Computed values

formula, space group, system, observed, method, remark, result
Mg in place of one Ni atom 0.7 Å below the Si-terminated NiSi2(111) surface, -, Mg relaxes off the site, -, rev-vdW-DF2, -, Δz of Mg from the topmost clean-surface atoms (positive outward) 1.22 Å; distance of Mg from the ideal lattice position 1.94 Å; Mg–Si NN distance 2.60 Å; atoms-in-molecules (AIM) charge of magnesium 1.30 e; max. host atom displacement 0.18 Å
the gas-phase dissociative ionization e⁻ + BH3(OMe2) → BH3⁺ + Me2O + 2 e⁻, -, -, -, B2GP-PLYP-D3(BJ)//ωB97X-D3(BJ), not checked against measurements, thermochemical reaction threshold ΔE(0 K) 12.58 eV
aqueous species Cr(H3SiO4)(H2O)5²⁺, -, "octahedral, quartet, ligand bound by 1 O, protonated at O ×3; ligand, in any protonation state: silicate", -, ωB97M-V/SMD//B3LYP-D4 with no outer waters, -, Cr–O(ligand) Wiberg bond index 0.60; smallest Wiberg bond order among the Cr–OH2 bonds 0.29; largest Cr–O(water) Wiberg bond index 0.35
"dehydrated a-SiO2 (strained, exposed Si sites, 1.4 free OH nm⁻²)", -, "C atom (in C7H6O; bonded to H, O and C, and to O of the surface) of reacted benzaldehyde (inserted into a surface Si-O bond), coverage 0.69 per nm²", -, r2SCAN ΔSCF on r2SCAN+rVV10 geometries, "not checked against measurements; one small patch, and a learned potential made the glass; the surface is metastable, as it has a lower form; other products may be lower", "core-level C 1s binding-energy shift (relative to C bonded to H, O and C in gaseous benzaldehyde) 0.77 eV; initial-state part of the C 1s shift (relative to C bonded to H, O and C in gaseous benzaldehyde) 1.50 eV; final-state (screening) part of the C 1s shift (relative to C bonded to H, O and C in gaseous benzaldehyde) -0.73 eV"
Bi grain-boundary diffusion in fcc Cu along the Σ5 (310)[001] symmetric tilt boundary, -, -, -, RPBE, the same calculation in r2SCAN missed its lab check; may depend on the cell's width, segregation energy relative to the most stable site in bulk Cu (negative = favourable) -1.45 eV
gaseous BiMe⁻, -, anion of: methylbismuth, -, ωB97M-V//ωB97X-D3(BJ), -, spin degeneracy of the electronic ground state 2
fluorite-type PtAl2, Fm-3m, -, formation enthalpy -252 kJ/mol (quoted from the de Boer and Pretorius compilations), optB88-vdW//rev-vdW-DF2, -, formation energy -0.96 eV per atom
"GaEt3 adsorbed on bare Si0.5Ge0.5(100), with buckled dimers (p(2×2))", -, "coverage 0.82 per nm², intact", -, rev-vdW-DF2//r2SCAN+rVV10, "the same calculation in r2SCAN+rVV10 missed its lab check; one random arrangement of the alloy; at best metastable, as a reacted form is lower in r2SCAN+rVV10", "energy of adsorption, negative when adsorption is favorable -1.05 eV"
reaction Ru(C6H6)(chd)* + O* → Ru(cyclo[CH2CHCHCHCHCH])(C6H6)* + OH* on Ru(10-15), -, "chd: 1,3-cyclohexadiene", -, rev-vdW-DF2, this method missed its lab check, activation barrier with respect to the separately adsorbed reactants 2.03 eV
bixbyite In2O3, Ia-3, "interstitial P, with the pure elements as reservoirs", -, HSE06, a lower state may be missing; an unsure finite-size correction; not checked against measurements, formation energy with the Fermi level at midgap -2.91 eV; favored charge state for the Fermi level at the gap center 5 e; ΔE_f(q = +5) with the Fermi energy at the VBM -9.42 eV
β-Si3N4, P63/m, "Re on Si's site, net spin 1 μB at charge -4 and 2 μB at charge -5, in a metastable form at charge -5", -, HSE06, one charge is never the lowest (negative U); an unsure charge correction; one charge would lose its carrier to a band; such energies were too low in their lab check, "vertical defect-to-conduction-band transition energy, initial charge -5 0.84 eV; vertical PL energy, valence band hole captured by the defect at q = -5 4.92 eV"
wurtzite-type AlN containing Hf at 6.25% of cation sites and charge-balancing cation vacancies at 2.08% of cation sites, -, "(0001) film at -2% biaxial strain, one quasi-random Al44Hf3N48 cell", -, PBEsol, not checked against measurements, cell length a 3.084 Å; cell length c 5.070 Å